Calculated properties

Q: What does vdW-DF3-opt2 give for Bi4Ge3O12 (bismuth orthogermanate) (I-43d, #220)?
A: The bulk modulus is 58 GPa.

Q: What does PBEsol give for rhombohedral dibismuth tritelluride (R-3m, #166)?
A: The bulk modulus is 34 GPa.
Experiment gives Bi2Te3 (R-3m) a bulk modulus of 32.5 GPa (alpha, rhombohedral tetradymite).

Task: estimate the LDA result for rocksalt lanthanum monotelluride (Fm-3m, #225).
Answer: bulk modulus 66 GPa
Experimentally, it has a bulk modulus of 60.6 GPa.

Q: What does PET-OMAD, Reuss's bound at 300 K, on a structure that the potential relaxed and DFT didn't give for rocksalt sodium bromide (Fm-3m, #225)?
A: The bulk modulus is 18 GPa.
In experiments on it, the bulk modulus is 20 GPa (NaCl type, mean cation polyhedral modulus, equals crystal's by symmetry).

Task: estimate the BLYP result for CeRu4Sb12 (Im-3).
Answer: bulk modulus 76 GPa
In the lab, it shows a bulk modulus of 96.6 GPa (filled skutterudite, single crystal, 4.2 K, ultrasonic phase comparison).

Task: estimate the HSEsol result for orthorhombic beryllium silicon nitride (Pna21, #33).
Answer: bulk modulus 245 GPa

Task: estimate the BLYP result for gadolinium gallium garnet (GGG).
Answer: bulk modulus 141 GPa
Measurements on it find a bulk modulus of 169 GPa (X-ray diffraction in a diamond-anvil cell to 10.2 GPa).

Q: What does BEEF-vdW, under hydrostatic pressure give for scheelite-type barium molybdate(VI) (I41/a, #88)?
A: The bulk modulus is 51 GPa.
Experimentally, it has a bulk modulus of 56 GPa (scheelite, high-pressure synchrotron powder X-ray diffraction).

Q: What does rVV10, Reuss's bound, as under hydrostatic pressure give for smithsonite (ZnCO3) (R-3c)?
A: The bulk modulus is 119 GPa.
As measured, it has a bulk modulus of 124 GPa (compression equation of state).

Q: What does PBE0 give for perovskite potassium trifluoromagnesate (Pm-3m, #221)?
A: The bulk modulus is 73 GPa.
In experiments on it, the bulk modulus is 75.11 GPa (perovskite, single crystal, 293 K, adiabatic, ultrasonic pulse).

Task: estimate the revPBE result for B1 barium monosulfide.
Answer: bulk modulus 38 GPa
Measurements on BaS (Fm-3m) find a bulk modulus of 55.1 GPa (high-pressure X-ray diffraction).

Task: estimate the r2SCAN result for ZrW2O8 (zirconium tungstate) (P213, #198).
Answer: bulk modulus 100 GPa
Experimentally, it has a bulk modulus of 74.5 GPa (alpha, cubic, 300 K, resonant ultrasound).